{"compound": "B3 Cr5", "space_group": "I4/mcm", "method": "r²SCAN+D3", "net magnetic moment μ [μ_B/atom]": 0.00}
{"compound": "cubic EuTiO3", "method": "BEEF-vdW", "net magnetic moment μ [μ_B/atom]": 1.39, "measured": "EuTiO3 (perovskite, slightly tetragonal at low temperature, I4/mcm): saturation moment per atom 1.346 μB (powder, SQUID magnetometry)"}
{"compound": "monoclinic CuO", "space_group": "C2/c", "method": "revPBE+D3", "net magnetic moment μ [μ_B/atom]": 0.00}
{"compound": "Ba1 F4 Fe1", "space_group": "Cmc2_1", "method": "HSEsol", "remark": "in its own antiferromagnetic order", "net magnetic moment μ [μ_B/atom]": 0.00}
{"compound": "trirutile CoSb2O6", "method": "r²SCAN+D3", "remark": "in its own antiferromagnetic order", "net magnetic moment μ [μ_B/atom]": 0.00}
{"compound": "Eu1 F2", "space_group": "Fm-3m", "method": "HSE06", "remark": "in its own antiferromagnetic order", "net magnetic moment μ [μ_B/atom]": 0.00}
{"compound": "Co1 Fe2 O4", "space_group": "Imma", "method": "LAK", "net magnetic moment μ [μ_B/atom]": 0.43, "measured": "Co1 Fe2 O4 (spinel, Fd-3m): saturation moment per atom 0.529 μB (0 K)"}
{"compound": "Co2Al5", "space_group": "P63/mmc", "method": "AM05", "net magnetic moment μ [μ_B/atom]": 0.00}
{"compound": "hcp Y", "method": "MS2", "net magnetic moment μ [μ_B/atom]": 0.58}
{"compound": "Ba2 Ca1 Cu2 O8 Tl2", "space_group": "I4/mmm", "method": "r²SCAN", "remark": "in its own antiferromagnetic order", "net magnetic moment μ [μ_B/atom]": 0.00}
{"compound": "Heusler Rh2MnSn", "method": "GGA-PBE", "remark": "in its own antiferromagnetic order", "net magnetic moment μ [μ_B/atom]": 0.00, "measured": "saturation moment per atom 0.775 μB (Heusler, 5 K)"}
{"compound": "alpha-Li2IrO3", "space_group": "C2/m", "method": "optB86b-vdW", "net magnetic moment μ [μ_B/atom]": 0.16}
{"compound": "B3 Ca4 Gd1 O10", "space_group": "Cm", "method": "r²SCANh", "remark": "in its own antiferromagnetic order", "net magnetic moment μ [μ_B/atom]": 0.00}
{"compound": "dhcp La", "space_group": "P63/mmc", "method": "LAK", "remark": "in its own antiferromagnetic order", "net magnetic moment μ [μ_B/atom]": 0.00}
{"compound": "Cu2 O5 S1", "space_group": "C2/m", "method": "HSEsol", "remark": "in its own antiferromagnetic order", "net magnetic moment μ [μ_B/atom]": 0.00, "measured": "CuS0.5O2.5 (alloy, C2/m): saturation moment per atom 0.0575 μB (along b, 1.5 K, neutron diffraction)"}
{"compound": "EuIn2As2", "space_group": "P63/mmc", "method": "GGA-PBE", "net magnetic moment μ [μ_B/atom]": 1.40, "measured": "saturation moment per atom 1.4 μB (hexagonal, single crystal, in a saturating field, 5 K, SQUID magnetisation)"}
{"compound": "crednerite CuMnO2", "method": "PBE0", "remark": "in its own antiferromagnetic order", "net magnetic moment μ [μ_B/atom]": 0.00}
{"compound": "trippkeite CuAs2O4", "method": "LAK", "net magnetic moment μ [μ_B/atom]": 0.14, "measured": "net moment 0.15 μB/atom (at 1.85 K, by SQUID magnetometry, on randomly oriented crystals)"}
{"compound": "PbFe12O19", "space_group": "P63/mmc", "method": "LDA", "net magnetic moment μ [μ_B/atom]": 0.05, "measured": "saturation moment per atom 0.613 μB (hexaferrite)"}
{"compound": "orthorhombic Cr7C3", "method": "HSEsol", "net magnetic moment μ [μ_B/atom]": 0.40}
{"compound": "Fe3 Y1", "space_group": "R-3m", "method": "GGA-PBEsol", "net magnetic moment μ [μ_B/atom]": 1.20, "measured": "saturation moment per atom 1.25 μB"}
{"compound": "Rh2VSn", "space_group": "I4/mmm", "method": "r²SCAN+rVV10", "remark": "in its own antiferromagnetic order", "net magnetic moment μ [μ_B/atom]": 0.00}
{"compound": "fluorite TbO2", "system": "4f electrons in the valence", "method": "LDA+U", "remark": "in its own antiferromagnetic order", "net magnetic moment μ [μ_B/atom]": 0.00}
{"compound": "hexagonal MnPtGa", "method": "revPBE+D3", "remark": "in its own antiferromagnetic order", "net magnetic moment μ [μ_B/atom]": 0.00, "measured": "saturation moment per atom 0.8767 μB (Ni2In type, powder, 4 K, VSM magnetometry)"}